NaLi<sub>2</sub>AcP<sub>2</sub> (P-3m1) / HSE12 / calculated band-gap energy: 1.68 eV
NaCdF<sub>3</sub> (R3c) / LAK / calculated band-gap energy: 4.12 eV
AgCNS (C2/c), biaxial ε<sub>∥</sub> = -1%, (100) plane / LAK / calculated band-gap energy: 2.91 eV [expt.: AgCNS (C2/c): band gap = 3.4 eV (powder, nanostructure, diffuse reflectance)]
L12 FePd<sub>3</sub>, ε_[110] = -0.8%, uniaxial / HSE06 / calculated band-gap energy: 0.00 eV [expt.: unstrained FePd3 (Pm-3m): band gap = 0 eV (a metal, no gap)]
Mg<sub>2</sub>HgS<sub>2</sub>Te (Cmc2<sub>1</sub>) / CAM-B3LYP / calculated band-gap energy: 5.09 eV
CaAuBi (P4/nmm) / HSE06 / calculated band-gap energy: 0.00 eV
CaAu<sub>3</sub>Ni<sub>2</sub> (P6/mmm) / PBEsol / calculated band-gap energy: 0.00 eV
Fe<sub>3</sub>Au<sub>2</sub> (P4/mmm) / HSE06 / calculated band-gap energy: 0.00 eV
Al<sub>2</sub>BNP<sub>2</sub> (Cm), in the unit cell of Ga<sub>2</sub>BNP<sub>2</sub> / r2SCAN / calculated band-gap energy: 0.73 eV
TiMnIrRu (P4<sub>2</sub>/mmc) / PBEsol+SOC / calculated band-gap energy: 0.00 eV
Hf<sub>3</sub>Ti<sub>3</sub>CN<sub>2</sub> (P31m) / PBEsol+DMFT / calculated band-gap energy: 0.00 eV
C<sub>12</sub>H<sub>4</sub>I<sub>4</sub>Te<sub>2</sub>S<sub>4</sub> (P-1) / rVV10 / calculated band-gap energy: 0.46 eV
Mn<sub>2</sub>CuC (R-3m), in the unit cell of Mn<sub>2</sub>ZnC / AM05 / calculated band-gap energy: 0.00 eV
MgCdHgS<sub>3</sub> (C222) / r2SCAN / calculated band-gap energy: 1.51 eV
Fe<sub>2</sub>CoAlC (P4/mmm), external pressure of 3 GPa / r2SCAN / calculated band-gap energy: 0.00 eV
Sc<sub>5</sub>Bi (Cmmm) / r2SCAN / calculated band-gap energy: 0.00 eV